{"formula": "rock-salt SiC", "sg": "Fm-3m", "xc": "PW91", "remark": "without LO-TO splitting", "highest-frequency Γ mode without LO–TO splitting [cm⁻¹]": 401, "lab value": "SiC (3-layer polytype, F-43m): highest zone-centre phonon 795 cm⁻¹ (Raman)"}
{"formula": "tetragonal CuAl", "sg": "No. 123", "xc": "WC", "mean atomic volume [Å³/atom]": 13.6, "lab value": "CuAl (C2/m): volume 14.03 Å³/atom (diffraction)"}